Computed values

## AlBP2 in P-6m2
PBE+D3(BJ) results
volumetric mass density: 2.137 g/cm^3
mean nearest-neighbour distance: 2.097 angstrom
lattice parameter along the a axis: 3.632 angstrom
mean P-site bond distance (CN = 3): 2.097 angstrom

## bromine trifluoride in Cmc2_1, uniaxially strained by +1% along [001]
r2SCAN+D3(BJ) results
volumetric mass density: 3.771 g/cm^3
longest Br bond length in the first coordination shell: 1.802 angstrom

## WCrTe4 in P-6m2
rev-vdW-DF2 results
average volume per atom: 25.5 A^3/atom

## As2O2BrI in P4mm
PBE+D3(BJ) results
volumetric mass density: 5.712 g/cm^3
mean nearest-neighbour distance: 2.437 angstrom
lattice parameter along the a axis: 3.634 angstrom
c lattice constant: 8.558 angstrom
mean As-site bond distance (CN = 4): 2.129 angstrom

## TiMoRu2 in P4/mmm
MACE-MPA-0 (machine-learned potential) results
average volume per atom: 14.5 A^3/atom

## Ru4Ge3C in R3, uniaxially strained by +0.5% along [0001]
PET-OMat-S (machine-learned potential) results
remark: without LO-TO splitting
maximum zone-center phonon frequency (no LO-TO splitting): 555 cm-1

## Nb2IrCo5 in Amm2
DFT-r2SCAN results
remark: doubtful: it includes the strain energy of another functional's geometry
enthalpy of formation: -0.08 eV/atom

## CsAuSe in Cmcm, +0.75% isotropic strain within the (001) plane
DFT-r2SCAN results
average volume per atom: 37.2 A^3/atom
lab value: unstrained CsAuSe (Cmcm): volume 35.34 Å³/atom (diffraction)

## orthorhombic perovskite barium titanate, +1.2% isotropic strain within the (100) plane
DFT-r2SCAN results
strain energy: 1.413 meV/atom
average in-plane stress (tensile positive): 1.797 GPa

## AuIn in P3m1, -2% isotropic strain within the (0001) plane
DFT-PBE results
average volume per atom: 22.7 A^3/atom

## CrFe2Ni in P4mm
DFT-PBE results
net magnetic moment μ: 1.16 Bohr magnetons per atom

## titanium diselenide in P-3m1, in the unit cell of SnSe2
DFT (LDA) results
C33: 16.16 GPa
C44: 8.77 GPa
VRH Poisson's ratio: 0.071
lab value: unstrained TiSe2 (trigonal, P-3m1): C33 39 GPa (single crystal, inelastic neutron scattering), C44 14.3 GPa (single crystal, inelastic neutron scattering)

## WMoS2Te2 in P3m1
DFT (LDA) results
average volume per atom: 20.3 A^3/atom

## SiGe in Iba2, +1.2% isotropic strain within the (001) plane
DFT-PBE results
remark: doubtful
density of states within about 0.2 eV of the Fermi energy: 0.127 states/eV per atom

## Hf2Nb2VC5 in R3m
DFT-PBE results
density of states within about 0.2 eV of the Fermi energy: 0.359 states/eV per atom

## HfCrFe2 in P4/mmm, uniaxially strained by -2.4% along [001]
DFT-PBEsol results
lattice parameter along the a axis: 2.823 angstrom
c lattice constant: 6.309 angstrom
volumetric mass density: 11.30 g/cm^3
mean nearest-neighbour distance: 2.463 angstrom
distance from hafnium to the closest atom in its first coordination shell: 2.738 angstrom
longest Hf bond length in the first coordination shell: 2.823 angstrom

## Cd2Ta2O7 in Fd-3m, +4.5% biaxial strain in the (110) plane, other dimensions held
DFT-PBEsol results
theoretical Eg^dir: 1.929 eV

## C15 Laves phase BaPd2 in Fd-3m, +2.4% isotropic strain within the (001) plane
RPBE results
average volume per atom: 23.3 A^3/atom

## ZnO in P42/mnm
PBE+D3(BJ) results
G_VRH: 31.02 GPa
aggregate Young's modulus Y (VRH): 86.04 GPa
E − EWZ: 33.23 meV/atom
lab value: ZnO (P63mc): shear modulus 44.3 GPa, Young's modulus 129 GPa (approximate, value used for microwire)

## Mo5Ge3 in I4/mcm
DFT-PBEsol results
density of states within about 0.4 eV of the Fermi energy: 0.683 states/eV per atom

## lithium hafnate in C2/m
DFT (LDA) results
mean Hf-site bond distance (CN = 6): 2.058 angstrom

## Mg2Cd2CaZnS6 in Cm
DFT-r2SCAN results
lowest optical phonon frequency at Γ (imaginary shown as negative): 45.57 cm-1
one-third of the trace of the high-frequency dielectric tensor: 4.479
long-wavelength refractive index n∞ averaged over polarisation directions: 2.116

## Co3NiSi8 in Pm-3m, uniaxially strained by +2.4% along [001]
GFN1-xTB (tight binding) results
strain energy: 0.442 meV/atom
σ_uniaxial (tensile > 0): 0.500 GPa

## Fe2Co3Ni3 in Pmmm, +2.4% uniaxial strain along [100]
DFT-PBEsol results
net magnetic moment μ: 1.50 Bohr magnetons per atom